DFT results

compound & symmetry & expt. & theory & volume per atom [Å³/atom] \\
\hline
LiCdPaS4 & Imma & - & r2SCAN meta-GGA & 23.9 \\
BaNiMo$_{2}$O$_{8}$ & R$\bar{3}$ & - & r2SCAN+U & 14.2 \\
K$_{3}$PaTa$_{2}$O$_{9}$ & P$\bar{3}$m1 & - & r2SCAN meta-GGA & 13.9 \\
CsCd$_{2}$InBr$_{8}$ & P$\bar{1}$ & - & r2SCAN+rVV10 & 33.6 \\
C$_{14}$H$_{19}$IN$_{2}$ & P$\bar{1}$ & - & r2SCAN+rVV10 & 9.5 \\
Ca2MnIr2 & C2/c & - & r2SCAN meta-GGA & 20.9 \\
Zr2Be2Tl & Cmmm & - & r2SCAN meta-GGA & 17.0 \\
RuRh5 & P4/mmm & - & r2SCAN meta-GGA & 13.7 \\
PuCl$_{4}$ & P2/c & - & r2SCAN+rVV10 & 29.9 \\
La$_{2}$RhAu$_{3}$Al$_{4}$ & P$\bar{4}$m2 & - & r2SCAN meta-GGA & 20.3 \\
BaZn$_{3}$Al$_{2}$ & Cmcm & - & r2SCAN meta-GGA & 20.5 \\
CsK3H4 & I4/mmm & - & r2SCAN+rVV10 & 24.9 \\
CaBe$_{13}$ & Fm$\bar{3}$c & - & r2SCAN meta-GGA & 9.6 \\
LiCoP$_{3}$O$_{9}$ & P2$_{1}$2$_{1}$2$_{1}$ & - & r2SCAN+U & 11.0 \\
CsCuFe$_{2}$Cl$_{8}$ & C2/m & - & r2SCAN+U+rVV10 & 27.7 \\
RaAuO2 & C2/m & - & r2SCAN meta-GGA & 19.2 \\
Sc4PdCu2In & R-3m & - & r2SCAN meta-GGA & 18.6 \\
CrTeS & R$\bar{3}$m & - & r2SCAN+rVV10 & 22.1 \\
Ca2EuCu2O4Cl2 & I4/mmm & - & r2SCAN+U & 14.8 \\
Cs7O & P-6m2 & volume = 87.07 Å³/atom (diffraction) & r2SCAN meta-GGA & 94.0 \\
Sr$_{3}$Ir$_{2}$Zn$_{3}$ & Cmcm & - & r2SCAN meta-GGA & 24.2 \\
BaCuMgF$_{7}$ & P2$_{1}$/c & - & r2SCAN meta-GGA & 12.7 \\
Pd7Al & Fm-3m & - & r2SCAN meta-GGA & 14.7 \\
Hf$_{2}$Rh$_{3}$In & P$\bar{3}$m1 & - & r2SCAN meta-GGA & 16.9 \\
antiperovskite Fe3SnC & Pm-3m & - & r2SCAN meta-GGA & 12.1 \\
ZrTi$_{2}$Sb & Cmcm & - & r2SCAN meta-GGA & 20.0 \\
Sr$_{2}$InGe$_{2}$ & P4/mbm & - & r2SCAN meta-GGA & 27.4 \\
Am & P6$_{3}$/mmc & volume = 29.40 Å³/atom (diffraction) & r2SCAN meta-GGA & 33.8 \\
K$_{3}$Cu$_{2}$MgCl$_{9}$ & P$\bar{3}$m1 & - & r2SCAN meta-GGA & 23.1 \\
CsSiTe3 & Cc & - & r2SCAN+rVV10 & 38.1 \\
Sr$_{2}$VO$_{4}$ & P2$_{1}$/c & Sr2VO4 (I4/mmm): volume = 13.22 Å³/atom (diffraction) & r2SCAN+U & 15.2 \\
LiBaGaF6 & P312 & - & r2SCAN meta-GGA & 14.5 \\